* B2 CoAl (Pm-3m, No. 221), Sn_Al, 1 in every 16 substituted: PBEsol cell parameter a 2.842 Å, ⟨d_NN⟩ (dopant site, 8-fold coordination) 2.504 Å, ΔV/V (per-atom volumes) 2.083 %
* ThAsTe (P4/nmm, No. 129): r²SCAN cell parameter a 4.329 Å, lattice constant c 8.859 Å, density ρ 8.693 g cm⁻³, average nearest-neighbor distance ⟨d_NN⟩ 3.118 Å, average bond length from As to its 8 closest atoms 3.051 Å
* ordered Mg0.5Zn0.5S0.25Se0.75 (P3m1, No. 156), N_S, 1 in every 4 substituted: r²SCAN cell parameter a 4.000 Å, lattice constant c 13.20 Å, ⟨d_NN⟩ (dopant site, 4-fold coordination) 2.021 Å, ΔV/V (per-atom volumes) -3.099 %
* BaSeTe (Cc, No. 9): PBEsol cell parameter a 10.07 Å, b lattice parameter 5.068 Å, lattice constant c 9.510 Å, lattice parameter β (conventional cell) 116.9 degrees
* BaSrRuO4 (I4mm): LDA cell parameter a 3.860 Å, lattice constant c 12.95 Å, density ρ 6.712 g cm⁻³, average nearest-neighbor distance ⟨d_NN⟩ 2.136 Å, average bond length from Ru to its 6 closest atoms 1.971 Å
* TaNbO5 (Pmc21, No. 26), F_O (next to 1 Nb and 2 Ta), 1 in every 20 substituted: PBEsol cell parameter a 3.778 Å, b lattice parameter 7.412 Å, lattice constant c 6.205 Å, ⟨d_NN⟩ (dopant site, 3-fold coordination) 2.229 Å, ΔV/V (per-atom volumes) 1.081 %
* Sn3GeSi2N8 (Pm): PBEsol cell parameter a 8.232 Å, b lattice parameter 3.176 Å, lattice constant c 8.263 Å
* w-BN (P63mc): PBEsol cell parameter a 2.541 Å, lattice constant c 4.203 Å, density ρ 3.507 g cm⁻³, average nearest-neighbor distance ⟨d_NN⟩ 1.559 Å, average bond length from N to its 4 closest atoms 1.563 Å [experimental value: a = 2.553, c = 4.228 Å (wurtzite, XRD), density 3.49 g/cm³ (wurtzite, calculated from X-ray data)]
* cubic SrTiO3 (Pm-3m, No. 221), Mg_Sr, 1 in every 7 substituted: PBEsol cell parameter a 3.880 Å, ⟨d_NN⟩ (dopant site, 12-fold coordination) 2.714 Å, ΔV/V (per-atom volumes) -0.986 %
* Be2YNbSi2 (P-3m1, No. 164): PBE cell parameter a 3.739 Å, lattice constant c 7.423 Å
* ordered BaZr0.5Ti0.5O3 (Fm-3m, No. 225), N_O, 16.7% N substitution: PBE cell parameter a 8.308 Å, ⟨d_NN⟩ (dopant site, 2-fold coordination) 2.126 Å, ΔV/V (per-atom volumes) 2.089 %
* schiavinatoite (BNbO4): PBEsol cell parameter a 6.225 Å, lattice constant c 5.471 Å, density ρ 5.255 g cm⁻³, average nearest-neighbor distance ⟨d_NN⟩ 1.564 Å, average bond length from Nb to its 8 closest atoms 2.068 Å [experimental value: a = 6.214, c = 5.476 Å (zircon type), density 5.27 g/cm³ (zircon type, X-ray density)]
* RuAl2 (I4/mmm, No. 139), -0.5% biaxial strain in the (001) plane: PBEsol cell parameter a 3.111 Å, lattice constant c 8.462 Å
* orthorhombic MgGeN2 (Pna21, No. 33): PBEsol cell parameter a 5.499 Å, b lattice parameter 6.620 Å, lattice constant c 5.174 Å, density ρ 4.407 g cm⁻³, average nearest-neighbor distance ⟨d_NN⟩ 1.913 Å, smallest interatomic separation 1.853 Å [experimental value: a = 5.494, b = 6.611, c = 5.166 Å (wurtzite-derived orthorhombic, powder, on the paper's own axes), density 4.41 g/cm³ (X-ray density, X-ray powder diffraction)]
* Co5Pt4Pd (P4/mmm, No. 123), Au_Pt (site 1 of 2), 25% Au substitution: PBEsol cell parameter a 2.661 Å, lattice constant c 18.43 Å, ⟨d_NN⟩ (dopant site, 12-fold coordination) 2.688 Å, ΔV/V (per-atom volumes) 1.444 %
* Mg3SSe2 (P3m1, No. 156): PBE cell parameter a 4.164 Å, lattice constant c 10.21 Å
* ordered Sn0.1Si0.4Ge0.5 (I-4m2, No. 119): r²SCAN cell parameter a 3.994 Å, lattice constant c 28.40 Å
* YScTa2O8 (P2): r²SCAN cell parameter a 4.967 Å, b lattice parameter 5.676 Å, lattice constant c 5.190 Å, density ρ 7.090 g cm⁻³, average nearest-neighbor distance ⟨d_NN⟩ 1.963 Å, lattice parameter β (conventional cell) 93.26 degrees
* pilsenite (Bi4Te3): PBEsol cell parameter a 4.442 Å, lattice constant c 41.43 Å, density ρ 8.574 g cm⁻³, average nearest-neighbor distance ⟨d_NN⟩ 3.094 Å, smallest interatomic separation 3.055 Å [experimental value: a = 4.451, c = 41.888 Å (pilsenite), density 8.45 g/cm³ (pilsenite)]
* MgZn2O3 (Cm): PBEsol cell parameter a 11.76 Å, b lattice parameter 3.255 Å, lattice constant c 7.634 Å, lattice parameter β (conventional cell) 104.1 degrees
* MoGe (P213, No. 198): PBE cell parameter a 4.995 Å, density ρ 8.987 g cm⁻³, average nearest-neighbor distance ⟨d_NN⟩ 2.505 Å, smallest interatomic separation 2.505 Å
* Sb2Se3, sheet: PBE cell parameter a 4.036 Å, b lattice parameter 10.47 Å, z_max − z_min of the atomic positions 5.874 Å
* TaS2, Fe_Ta in a sheet, 1 in every 12 substituted: PBEsol (remark: doubtful) cell parameter a 3.320 Å, z_max − z_min of the atomic positions 3.291 Å, ⟨d_NN⟩ (dopant site, 6-fold coordination) 2.323 Å, relative variation of the area per atom -0.684 %
* chalcopyrite CuAlSe2: PBEsol cell parameter a 5.569 Å, lattice constant c 11.05 Å [experimental value: a = 5.617, c = 10.92 Å (chalcopyrite, 298 K)]